Within DFT-r2SCAN, orthorhombic C3 Ge1 Nb3 Sn1 (space group Amm2) (remark: without LO-TO splitting) is found to have a highest zone-center phonon of 622 cm⁻¹.

BaPb3Se4 (space group Cmmm) was studied in PET-OMAD-S (machine-learned potential) (remark: without LO-TO splitting), where its highest zone-center phonon equals 147 cm⁻¹.

As measured, unstrained W (Pm-3n) has a volume of 16.42 Å³/atom (diffraction). Within DFT-r2SCAN, cubic W (space group Pm-3n) (+0.75% biaxial strain in the (001) plane) is found to have a volume of 16.3 Å³ per atom.

Within DFT-HSE06, Ga2SeS (space group R3m) is found to have a calculated band gap of 0.00 eV.

orthorhombic Pd1 V2 (space group Fmmm) was studied in DFT-PBEsol, where its density of states within about 0.2 eV of the Fermi level equals 1.026 states/eV per atom, its mean Fermi velocity equals 3.137 10⁵ m/s, its shear modulus (Hill average) equals 59.85 GPa, its Young's modulus (Hill average) equals 164.2 GPa, its Drude plasma energy (mean over directions) equals 4.991 eV and its resistivity times mean free path, ρλ (mean over directions) equals 7.660 10⁻¹⁶ Ω m².

monoclinic Bi1 Cu1 Se3 Sr1 (space group P2_1/m) was studied in DFT-PBEsol, where its electron effective mass equals 0.25 electron masses.

When unstrained TiS2 (P-3m1) is measured, the volume is 18.96 Å³/atom (diffraction). 1T-TiS2 (+2% uniaxial strain along [11-20]) was studied in r2SCAN+rVV10, where its volume equals 19.5 Å³ per atom.

Within DFT-r2SCAN, wurtzite BAs (space group P63mc) (-1.5% uniaxial strain along [0001]) is found to have an energy relative to the unstrained cell of 3.898 meV/atom and a uniaxial stress, positive in tension of -6.072 GPa.

Within DFT-HSE06, tetragonal Al1 Ga1 N3 Sc1 (space group I4mm) (+3% biaxial strain in the (110) plane) is found to have a lattice constant a of 3.063 Å, a lattice constant c of 12.99 Å, a density of 5.013 g/cm³, a mean distance to the nearest neighbour of 2.048 Å, a shortest distance from Sc to its first shell of neighbours of 2.111 Å and a longest distance from Sc to its first shell of neighbours of 2.270 Å.

rhombohedral C1 Ge1 Sn2 (space group R3m) was studied in DFT-r2SCAN, where its density equals 6.064 g/cm³, its mean distance to the nearest neighbour equals 2.344 Å, its lattice constant a equals 3.942 Å, its lattice constant c equals 39.33 Å and its mean distance from the Sn site to its first shell of neighbours equals 2.396 Å.

rhombohedral Ge1 Sb2 Se4 (space group R-3m) (-2.25% uniaxial strain along [0001], other dimensions held) was studied in PBE0, where its calculated smallest direct gap equals 0.743 eV.

Within AM05, Ag2BiAsO6 (space group C2) (remark: doubtful: it includes the strain energy of another functional's geometry) is found to have a formation energy of -0.65 eV per atom.

orthorhombic ordered Cs2MgSn0.5Si0.5 (space group Amm2) was studied in DFT-HSE06, where its volume equals 45.5 Å³ per atom.

Within DFT-PBEsol, CaBi2O4 (space group C2/m) is found to have a mean electronic relative permittivity of 5.029 and a long-wavelength refractive index (mean over directions) of 2.243.

SnSiGe2 (space group P-4m2) was studied in DFT-r2SCAN, where its highest zone-centre vibration of the computed cell equals 378.7 cm⁻¹ and its energy of mixing from SiGe and SnGe in the F-43m structure equals 49.48 meV/atom.

MgZn2O3 (space group I-4m2) (at 10 GPa) was studied in PET-OMat-S (machine-learned potential), where its volume equals 11.5 Å³ per atom.